First-principles data

Crystal  Symmetry  System  experiment  Theory  Remark  Result
gaseous In(C5Me5)Me⁻  -  singlet, rearranged, anion of: methyl(pentamethylcyclopentadienyl)indium  -  ωB97X-D3(BJ)  a structure keeps a stray imaginary mode  zero-point energy 6.903 eV
O-deficient orthorhombic Pca2_1 HfO2 with uncompensated vacancies on 6.25% of the O sites  -  stress-free, Hf32O60 cell, single domain, axis 1 the long one and 3 along the polarization as counted from fluorite  -  GGA-PBEsol  not checked against measurements  piezoelectric constant d33 -5.2 pm/V; piezoelectric constant d31 -1.3 pm/V; piezoelectric constant d32 -1.9 pm/V; piezoelectric constant d15 -1.3 pm/V; piezoelectric constant d24 8.4 pm/V; piezoelectric constant d33,f of a clamped film (along c) -6.25 pm/V
a-HfO2 with a surface OH coverage of 6.7 per nm²  -  tetrakis(dimethylamido)hafnium adsorbed on a full inhibitor layer of (diethylamino)trimethylsilane (bound by SiMe3(NEt2) + H* → SiC3H9* + C4H11N; 2.5 per nm²), 1.19 nm² cell  -  rev-vdW-DF2//r²SCAN+rVV10  not checked against measurements; one patch of a glass that a learned potential made  molecular adsorption energy (negative if bound) -0.72 eV
Be-Hf co-doped wurtzite AlN with 8.33% Be and 8.33% Hf on the cation sites  -  stress-free, one quasi-random Al40Be4Hf4N48 cell  -  GGA-PBEsol  not checked against measurements  lattice constant a 3.140 Å; lattice constant c 4.949 Å
m-ZrO2  -  point defect Au_i, in the lowest form on its migration path  -  r2SCAN meta-GGA  a rival form or path lies close; not checked against measurements  lowest principal value of the elastic dipole (positive if it expands the crystal) (charge +3, Fermi level at the valence band top) 9.5 eV; middle principal value of the elastic dipole (positive if it expands the crystal) (charge +3, Fermi level at the valence band top) 18.6 eV; highest principal value of the elastic dipole (positive if it expands the crystal) (charge +3, Fermi level at the valence band top) 22.5 eV
Si  -  point defect C_i, neutral  -  HSE06 hybrid DFT  rough, as its electronic state depends on the k-points; rough, as an atom is too loosely held to be harmonic  stretching force constant between C and Si (the nearest Si) 25.0 eV/Å²; stretching force constant between C and Si (the 2nd to 3rd nearest Si) 16.1 eV/Å²
gaseous Pd(allyl)(NH2)  -  name: (allyl)(amido)palladium  -  ωB97X-D3(BJ)  -  Hirshfeld charge on the Pd atom 0.53 e; Hirshfeld charge on the allyl ligand -0.20 e; Hirshfeld charge on the amido ligand -0.33 e
SiMe2(NMe2)2 adsorbed on bare CoSi2(111), ending in a Si-Co-Si trilayer  -  coverage 0.91 per nm², intact  -  r²SCAN+rVV10  -  shortest bond from adsorbate N to surface Si 2.11 Å; largest change in Si-N bond length on adsorption 0.113 Å; largest change in C-N bond length on adsorption 0.053 Å; largest change in Si-C bond length on adsorption -0.014 Å
bare Mo(110)  -  reaction [C4H9S]* + Mo(C6H6)2 → [C4H9S]Mo(C6H6)* + C6H6 at a full inhibitor layer of butanethiol (bound by BuSH → C4H9S* + ½ H2; 5.9 per nm²), less one molecule per cell,, 1.54 nm² cell  -  r²SCAN+rVV10  not checked against measurements; from a constrained structure, not a true saddle; its electronic state is in doubt  activation barrier (from the adsorbed state) 5.41 eV
N_O defect in a-In-Ga-Zn-O with a cation ratio of In:Ga:Zn = 2:1:2  -  at an O site originally bonded to Ga at 1.82 Å, Ga at 1.85 Å, Zn at 1.98 Å  -  HSE06 (relaxed in HSE06)  a learned potential made the glass; not checked against measurements, and a related check on crystals missed; one site in one model  transition level below conduction band (+1/0) 0.69 eV; transition level below conduction band (0/-1) 0.67 eV; transition level above valence band (+1/-1) 1.66 eV; transition level above valence band (+1/0) 1.65 eV; transition level above valence band (0/-1) 1.67 eV
EI fragmentation AlH(SH) + e⁻ → [SH]⁺ + AlH + 2e⁻ (gas phase)  -  -  -  CCSD(T)//ωB97X-D3(BJ)  not checked against measurements  thermochemical threshold energy at 0 K 12.93 eV
the aqueous cleavage of the Hf-O bond of Hf(OH)3-OTi(OH)3 (a cluster model of doped or mixed HfO2) by HF2⁻  -  3 further explicit waters, etchant at 1 mol/L, a path on which the metal first binds the new group  -  r²SCAN-D4/SMD//B3LYP-D4  this method missed its lab check; includes the metal's uptake of water; the metal may hold too few waters; forms with a further bridge, which can be much lower, were left out  Gibbs energy of the fourth transition state relative to the separated reactants (Hf-O breaks, 25 °C) -61.0 kJ/mol; Gibbs energy of the product complex relative to the separated reactants (25 °C) -90.9 kJ/mol
(0001) face of ruthenium with 25% of its hcp hollows filled by oxygen in a 2×2 superstructure  -  C atom (bonded to 3 H and Si; C-Si 1.87 Å; one of 3 alike) of intact adsorbed SiMe4, coverage 0.99 per nm²  -  r²SCAN+rVV10  -  bond length C-H 1.09 Å; height above the adsorbate-free surface's top heavy atom 2.9 Å
the reaction CH2CHCHCH2* + O* → CH2CHCCH2* + OH* on Ir(211)  -  -  -  rev-vdW-DF2  -  C-H distance in the transition state (breaking bond) 1.68 Å; H-O distance in the transition state (forming bond) 1.06 Å; magnitude of the transition state's imaginary frequency (rigid slab) 166 cm-1; net Bader charge on the adsorbate in the transition state -0.62 e; zero-point correction to the forward barrier -0.08 eV
SiC  P63mc, hexagonal  substitutional Sn on the Si site at the (4,2) single Shockley stacking fault on the (0001) plane, 6H polytype, Zhdanov numbers counted towards the Si face, charge 0  -  r2SCAN meta-GGA  -  Bader charge of Sn (on the site nearest the fault plane) 1.61 e; distance from Sn to its nearest atom (on the site nearest the fault plane) 2.086 Å; Bader charge of Sn (far from the fault) 1.60 e; distance from Sn to its nearest atom (far from the fault) 2.088 Å; relaxation volume (far from the fault) 9.7 Å³
IrCl3 + SiH4 → Ir(SiH3)Cl2 + HCl (silylation, gas phase)  -  -  -  ωB97M-V//ωB97X-D3(BJ)  not checked against measurements; strong spin-orbit coupling is left out  reaction enthalpy at 298 K -94.1 kJ/mol; Gibbs energy of reaction at 100 °C and 1 bar -97.4 kJ/mol; Gibbs energy of reaction at 200 °C and 1 bar -98.3 kJ/mol; Gibbs energy of reaction at 300 °C and 1 bar -99.3 kJ/mol; Gibbs energy of reaction at 400 °C and 1 bar -100.4 kJ/mol
amorphous oxide with a metal composition of In:Ga:Zn = 1:1:4  -  Ga atom (neighbours O at 1.83, 1.86, 1.87 and 1.88 Å; nearest metal In at 2.96 Å), defect-free, quenched sample 4  -  HSE06 ΔSCF on r²SCAN geometries  not checked against measurements; a learned potential made the glass  core-level Ga 2p binding-energy shift (relative to its element's mean in the defect-free film) -0.25 eV
RhAl  Pm-3m  free-standing 0.48 nm diameter [100] nanowire, 4 atoms per repeat, as Al2Rh2  -  RPBE on rescaled r²SCAN geometries  -  density of states at the Fermi level 0.408 states/(eV atom)
gas-phase reaction GeCl3(OiPr) → GeCl3 + OiPr  -  -  -  a collision-limit estimate on r²SCAN-D4//PBE0-D3(BJ)  not checked against measurements  log10 of an upper bound on the high-pressure rate constant in s⁻¹ (200 °C) -17.3; log10 of an upper bound on the high-pressure rate constant in s⁻¹ (300 °C) -10.8; log10 of an upper bound on the high-pressure rate constant in s⁻¹ (400 °C) -6.3
an O vacancy near the interface of HfSiO4 on Si(001)  -  5.7 Å into the amorphous HfSiO4 from interface 2, the lower (001) face of Si against HfSiO4, at a site bonded to 2 Si  -  r2SCAN meta-GGA  one site in one model; a metastable level in HSE06; not converged with the cell's size; a lower structure may be missing; the same calculation in HSE06 missed its lab check  transition level above valence band of Si (+2/+1) 0.23 eV
ZrCl  R-3m  -  volume = 22.37 Å³/atom (diffraction)  rev-vdW-DF2  -  volume 23 Å³ per atom
gaseous BH(NMe2)⁺  -  singlet, cation of: (dimethylamido)hydridoboron  -  ωB97X-D3(BJ)  -  B-H distance (center to ligand) 1.173 Å; B-N distance 1.307 Å; H-B-N angle 180 degrees
amorphous InGaZnO4 with a low mass density of 4.75 g cm⁻³  -  O atom (bonded to 2 In and 1 Ga; 3.94 Å from the defect) at an O vacancy holding one H (charge +1; as H on metal; the missing O was bonded to 3 In; nearest metals In at 2.2 Å, In at 2.2 Å, In at 3.0 Å, Zn at 3.2 Å and In at 3.7 Å)  -  r2SCAN meta-GGA  such values missed their lab check; a learned potential made the glass  quadrupole coupling C_Q of ¹⁷O 4.28 MHz; field-gradient asymmetry η 0.27
Ga-Y co-doped wurtzite AlN with 16.7% Ga and 16.7% Y on the cation sites  -  stress-free, one quasi-random Al32Ga8Y8N48 cell  -  GGA-PBEsol  -  static permittivity perpendicular to c (at fixed strain) 10.06; static permittivity along c (at fixed strain) 12.23
a-SiO2 with a surface OH coverage of 4.1 per nm²  -  reaction O-H* + SiHCl3 → O-SiCl3* + H2, 1.45 nm² cell  -  ωB97M-V//r²SCAN+rVV10  not checked against measurements; one patch of a glass that a learned potential made; the slab has a lower form  reaction energy (from the separated reactants to the adsorbed products) -1.20 eV; reaction energy (from the separated reactants to the separated products) -1.14 eV; desorption energy of the gaseous product 0.06 eV
the gas-phase dissociative electron attachment e⁻ + SeCl(OEt) → Se(OEt) + Cl⁻  -  -  -  r²SCAN-D4//ωB97X-D3(BJ)  not checked against measurements  thermochemical threshold energy at 0 K -0.88 eV
EI fragmentation W(CF3)Cl5 + e⁻ → [CF3]⁺ + WCl5 + 2e⁻ (gas phase)  -  -  -  B2GP-PLYP-D3(BJ)//ωB97X-D3(BJ)  not checked against measurements  thermochemical threshold energy at 0 K 10.10 eV
NO + N⁺ + 2e⁻ channel in the electron ionization of gas-phase N2O  -  parent molecule: nitrous oxide  -  B2GP-PLYP-D3(BJ)//ωB97X-D3(BJ)  this method's mean absolute error is over its lab check's limit  thermochemical threshold energy at 0 K 19.45 eV
Cu  Fm-3m, cubic  substitutional-interstitial Ag-C pair (Ag on the Cu site), 108-site supercell, 3.06 Å apart, sharing 3 host neighbours, C beside 6 Cu  -  RPBE on rescaled r²SCAN geometries  not checked against measurements  binding energy (positive if they attract) 0.070 eV
Y5Ge4  Cmce  r2SCAN structure, axes b < c < a  -  r²SCAN + Boltzmann transport with a constant mean free path  not checked against measurements  transverse orbital magnetoresistance Δρ/ρ (averaged over three axes, with field times mean free path at 100 T nm) 1.5 %; transverse orbital magnetoresistance Δρ/ρ (averaged over three axes, with field times mean free path at 1000 T nm) 44 %; longitudinal orbital magnetoresistance Δρ/ρ (averaged over three axes, with field times mean free path at 100 T nm) 0.95 %; longitudinal orbital magnetoresistance Δρ/ρ (averaged over three axes, with field times mean free path at 1000 T nm) 21 %
clean Si(001)-2×1  -  reaction SiH4(g) → SiH3* + H* (dissociative adsorption; SiH3 goes to the Sb atom and H to the Si atom) at the two atoms of one dimer (bare Si and bare Sb), 2.36 nm² cell  -  r²SCAN+rVV10  other bonds change too; the saddle covers only part of the step  Si-Sb distance at the transition state (a bond that the reaction forms) 3.43 Å; H-Si distance at the transition state (a bond that the reaction forms) 1.55 Å; Si-H distance at the transition state (a bond that the reaction breaks) 2.10 Å; lower bound on the transition state's imaginary frequency 466 cm-1
an adlayer of NO on Mo/Si-terminated tetragonal MoSi2(110)  -  1.25 nm² cell  -  harmonic free energies on RPBE//rev-vdW-DF2  not checked against measurements; rough, and ignores reactions  equilibrium coverage (200 °C, under 10 Pa of NO) 6.4 per nm²; equilibrium coverage (300 °C, under 10 Pa of NO) 6.4 per nm²; equilibrium coverage (400 °C, under 10 Pa of NO) 6.4 per nm²